First-principles data

Ba₄Ge₃S₉Cl₂ (P6₃, No. 173) by DFT (PBEsol) -> formation energy per atom -1.4 eV per atom
FeB-type manganese monoboride (Pnma, No. 62) by BEEF-vdW, with its ensemble's spread -> formation energy per atom -0.5 eV per atom [measured: formation enthalpy -75.3 kJ/mol, or -0.39 eV/atom (298 K)]
YAg₂ (I4/mmm, No. 139) by PET-OMat (a learned potential that was trained on PBE), at its own relaxed structure and not DFT's -> formation energy per atom -0.3 eV per atom [measured: formation enthalpy -79.8 kJ/mol (high-temperature direct synthesis calorimetry)]
rock-salt samarium monotelluride (Fm-3m, No. 225), explicit 4f valence electrons by BLYP -> formation energy per atom -1.7 eV per atom